MGGAC predicts that SiSe<sub>2</sub> (P-3m1, trigonal) has a calculated smallest direct gap of 2.000 eV.
PET-OMat-S (machine-learned potential) gives BeZn<sub>6</sub>Se<sub>7</sub> (R3m, rhombohedral) a lowest optical phonon at the zone centre (negative if imaginary) of 29.83 cm⁻¹.
PBEsol+SOC gives Sc<sub>2</sub>CuO<sub>4</sub> (I4/mmm, tetragonal) a density of states within about 0.2 eV of the Fermi level of 0.088 states/eV per atom.
PET-OMAD-S (machine-learned potential) gives CsRbPtH<sub>4</sub> (I-4m2, tetragonal) (+2% [100] uniaxial strain) an energy relative to the unstrained cell of 0.305 meV/atom and a uniaxial stress, positive in tension of 0.226 GPa.
r2SCAN+D3(BJ) gives C<sub>28</sub>H<sub>20</sub>N<sub>2</sub>O<sub>2</sub>S<sub>2</sub> (P2<sub>1</sub>/c, monoclinic) (pressure: 1.5 GPa) a longest distance from C to its first shell of neighbours of 1.509 Å and a change in volume of -8.237 %.
HSEsol predicts that SrTaH<sub>7</sub> (P2<sub>1</sub>/m, monoclinic) (pressure: 12 GPa) has a calculated smallest direct gap of 1.909 eV.
rev-vdW-DF2 gives VMo<sub>3</sub>S<sub>7</sub>Te (P3m1, trigonal) a net magnetic moment of 0.1 μB/atom.
HSE06 predicts that CrV<sub>3</sub>P<sub>4</sub> (Pm, monoclinic) (at the lattice parameters of CrMn<sub>3</sub>P<sub>4</sub>) has a density of states within about 0.2 eV of the Fermi level of 0.363 states/eV per atom.
PBEsol gives MnN2Se2 (P-3m1) a net magnetic moment of 0.6 μB/atom.
PET-OMat-S (machine-learned potential) gives Sc<sub>3</sub>IrCuNiAl<sub>3</sub> (P-62m, hexagonal) (remark: without LO-TO splitting) a highest zone-center phonon frequency of 348 cm-1.
LDA (VWN) gives CaMn<sub>2</sub>Sb<sub>2</sub> (P-3m1, trigonal) (remark: not the ground state) a density of states within about 0.2 eV of the Fermi level of 1.150 states/eV per atom, a spin polarisation near the Fermi level of -38.03 % and a largest spin moment on one atom of 2.780 μB. Measurements on it find an ordered moment of 3.46 μB (for Mn, neutron diffraction).
r2SCAN gives LaMnTiSn<sub>2</sub> (I-4m2, tetragonal) (remark: doubtful) an elastic constant C13 of 52.61 GPa, an elastic constant C33 of 119.4 GPa, an elastic constant C44 of 31.62 GPa, a largest spin moment on one atom of 3.997 μB, an orbital moment of the most magnetic element of 0.015 μB and a Poisson's ratio (Hill average) of 0.307.
SG4 gives FeRu<sub>3</sub>Al<sub>12</sub> (Amm2, orthorhombic) ((001)-plane biaxial strain: -2.25%) an energy relative to the unstrained cell of 13.04 meV/atom and a mean in-plane stress, positive in tension of -5.706 GPa.
PBEsol gives YSc<sub>2</sub>S<sub>3</sub> (P-3m1, trigonal) a density of states within about 0.2 eV of the Fermi level of 0.476 states/eV per atom.
r2SCAN predicts that Ti<sub>2</sub>Si (I4/mcm, tetragonal) (at the lattice parameters of Ti<sub>2</sub>Ge) has a density of states within about 0.2 eV of the Fermi level of 0.505 states/eV per atom, a shear modulus (Hill average) of 95.10 GPa, a Young's modulus (Hill average) of 226.6 GPa, an elastic constant C11 of 226.5 GPa, an elastic constant C12 of 86.92 GPa and an elastic constant C13 of 58.03 GPa.
PET-OMAD-S (machine-learned potential) predicts that Rb2SrCdP2 (P-4m2) has an elastic constant C44 of 9.30 GPa, a Poisson's ratio (Hill average) of 0.279, a longitudinal speed of sound in a polycrystal of 3.293 km/s, a transverse speed of sound in a polycrystal of 1.823 km/s and an elastic Debye temperature of 193.6 K.